When Mn2Ta2O7 in Fd-3m (+1.6% biaxial strain in the (001) plane) is calculated with DFT (PBE) (remark: not the ground state), the hole mass (harmonic mean over directions) is 1.970 m_e, the largest spin moment on one atom is 4.556 μB, the energy relative to the unstrained cell is 5.337 meV/atom and the mean in-plane stress, positive in tension is 4.454 GPa.
We ran DFT (PBEsol) on In3NAs2 in #44 (biaxially strained by +3% in the (001) plane) and found that its lattice constant a is 4.141 Å, its lattice constant b is 12.59 Å, its lattice constant c is 5.422 Å, its density is 5.972 g/cm³, its mean distance to the nearest neighbour is 2.338 Å and its shortest distance from As to its first shell of neighbours is 2.612 Å.
We ran PBE+D3(BJ) on In4TeSeS2 in #156 and found that its energy of formation is -0.47 eV/atom.
We ran PET-OMAD-S (machine-learned potential) on Mg2GeSiN4 in #4 (biaxially strained by -1% in the (010) plane) and found that its volume is 11.1 Å³/atom.
When HfTe2 in #164 is calculated with LDA+SOC, the density of states within about 0.2 eV of the Fermi level is 0.328 states/eV per atom and the mean Fermi velocity is 5.081 10⁵ m/s.
When PdCuAuSn in #25 is calculated with DFT (PBE), the density of states within about 0.2 eV of the Fermi level is 0.381 states/eV per atom.
We ran DFT (PBE) on rutile HfO2 and found that its hole mass (harmonic mean over directions) is 2.053 m_e.
When GeSb2Se4 in #119 (1 GPa) is calculated with DFT (PBE), the lattice constant a is 5.700 Å, the lattice constant c is 11.24 Å, the density is 5.746 g/cm³, the mean distance to the nearest neighbour is 2.819 Å, the shortest distance from Se to its first shell of neighbours is 2.779 Å and the longest distance from Se to its first shell of neighbours is 2.853 Å.
When BiInO3 in #12 is calculated with DFT (PBEsol), the volume is 14.8 Å³/atom. When BiInO3 (Pna21) is measured, the volume is 13.99 Å³/atom (diffraction).
When ordered Mg0.4Zn0.6O in #8 (biaxially strained by +2.4% in the (001) plane) is calculated with mBJ, the calculated smallest direct gap is 3.390 eV. In the lab, Mg0.4Zn0.6O (alloy, wurtzite, P63mc) shows an optical gap of 4.35 eV (film, 298 K, direct-gap plot, excitonic edge, barrier layer, optical transmittance).
When CsCl-type NiAl is calculated with rev-vdW-DF2, the elastic constant C44 is 117.6 GPa. Experiment gives NiAl (Pm-3m) a C44 of 112 GPa (B2, single crystal, 298 K).
We ran DFT-LDA on IrCo4Ni2 in #8 and found that its net moment is 0.94 μB/atom.
When PdNi3Si4 in #38 is calculated with MACE-MPA-0 (machine-learned potential), the volume is 12.2 Å³/atom.
We ran r2SCAN meta-GGA on beta-pyrochlore CsOs2O6 (biaxially strained by -3% in the (001) plane) and found that its volume is 14.2 Å³/atom.
When Pb7S6Se in #12 (ε_[001] = +2%, uniaxial) is calculated with HSE06@PBE, the calculated smallest direct gap is 0.795 eV.
When Ti3NbN4 in P4/mmm (+2.4% uniaxial strain along [110]) is calculated with GFN1-xTB (tight binding), the energy relative to the unstrained cell is 4.998 meV/atom and the uniaxial stress, positive in tension is 7.080 GPa.
We ran DFT (PBEsol) on Co2Pd3Si10 in #139 (biaxially strained by +1.6% in the (001) plane) and found that its strain normal to the (001) plane is -2.313 %.
We ran DFT (PBEsol) on Ga2AlSb3 in #156 and found that its shear modulus (Hill average) is 30.36 GPa, its Young's modulus (Hill average) is 76.37 GPa, its elastic constant C11 is 98.34 GPa, its elastic constant C12 is 32.76 GPa and its elastic constant C13 is 26.58 GPa.
We ran GFN1-xTB (tight binding) on ordered Al0.5Ga0.5As in #26 and found that its energy relative to the Pm order is -5.197 meV/atom.
When Mg14AlCd in #187 is calculated with DFT (PBE), the density of states within about 0.4 eV of the Fermi level is 0.380 states/eV per atom.
When ordered AlP0.5As0.5 in #160 is calculated with PBE+D3, the lowest optical phonon at the zone centre (negative if imaginary) is 89.94 cm⁻¹.
When paraelectric LiNbO3 is calculated with GLLB-SC, the calculated smallest direct gap is 4.913 eV. Experimentally, LiNbO3 (R3c) has a smallest direct gap of 4.3 eV (single crystal, 298 K, direct transition).
When ordered In0.5Al0.5N in #156 (+4.5% biaxial strain in (0001), no Poisson relaxation) is calculated with DFT (PBEsol), the energy relative to the unstrained cell is 54.24 meV/atom and the mean in-plane stress, positive in tension is 13.75 GPa.
When RhPt in #123 (biaxially strained by +1.6% in the (110) plane) is calculated with PW91, the density of states within about 0.2 eV of the Fermi level is 1.775 states/eV per atom.
We ran r2SCAN meta-GGA on an ultrathin sheet of ZrSSe (at the lattice parameters of TiSSe) and found that its density of states within about 0.2 eV of the Fermi level is 0.225 states/eV per atom.
We ran DFT (PBE) on tetragonal BaFe2As2 (remark: doubtful) and found that its volume is 19.9 Å³/atom. As measured, it has a volume of 20.43 Å³/atom (293 K, diffraction).
We ran LAK on SnGeSi2O8 in #35 (biaxially strained by -2% in the (001) plane) and found that its hole mass (harmonic mean over directions) is 1.399 m_e, its energy relative to the unstrained cell is 11.32 meV/atom and its mean in-plane stress, positive in tension is -9.666 GPa.
We ran PET-OMat-S (machine-learned potential) on PtNiGeSi in #6 and found that its lowest optical phonon at the zone centre (negative if imaginary) is 68.76 cm⁻¹.
We ran DFT-LDA on Lu2GaBiO6 in P-6m2 and found that its calculated smallest direct gap is 2.918 eV.
We ran PBE+D3(BJ) on Ag2PbGeO4 in P-3m1 (at 4 GPa) and found that its density of states within about 0.2 eV of the Fermi level is 0.353 states/eV per atom.
When GeSi11 in P-4m2 is calculated with Tersoff (force field), the volume is 20.2 Å³/atom.
We ran DFT (PBEsol) on HfV2N3 in #164 and found that its resistivity times mean free path, ρλ (along c) is 7.251 10⁻¹⁶ Ω m².